DFT results

1. magnesia (MgO): optB88-vdW second-order elastic constant C33 289 GPa, second-order elastic constant C44 148 GPa, second-order elastic constant C66 148 GPa; vs lab value: C44 = 156.13 GPa (single crystal, 298 K)
2. scheelite-type SrMoO4 (I41/a): r2SCAN+D4 static relative permittivity 9.2; vs lab value: static permittivity = 9.49 (ceramic, microwave frequency)
3. manganese distannide (MnSn2) (#140): rev-vdW-DF2 (remark: in its own antiferromagnetic order) net spin moment 0.00 Bohr magnetons per atom
4. rock-salt rubidium iodide: vdW-DF3-opt2 TO phonon wavenumber at the Brillouin zone centre 81.5 1/cm; vs lab value: zone-centre TO phonon = 74.3 cm⁻¹ (rock-salt)
5. berthierite (FeSb2S4) (#62): RPBE enthalpy of formation -0.17 eV/atom; vs lab value: formation enthalpy = -0.3793 eV/atom (298.15 K, critical compilation of equilibrium and calorimetric data)
6. CrSb2 (Pnnm): RPBE lattice constant a 6.111 Å, unit cell dimension b 6.989 Å, c lattice constant 3.348 Å; vs lab value: a = 6.027, b = 6.874, c = 3.272 Å (diffraction, on the paper's own axes)
7. NaGe3P3 (#26): AM05 lattice constant a 3.614 Å, unit cell dimension b 8.464 Å, c lattice constant 10.405 Å; vs lab value: a = 3.628, b = 8.407, c = 10.332 Å (93 K, diffraction, on the paper's own axes)
8. HoMnO3 (P63cm): GGA-PBEsol isotropic shear modulus 75.4 GPa, E (polycrystalline average) 197 GPa, isotropic Poisson's ratio 0.308, second-order elastic constant C11 230 GPa, second-order elastic constant C12 114 GPa, second-order elastic constant C13 135 GPa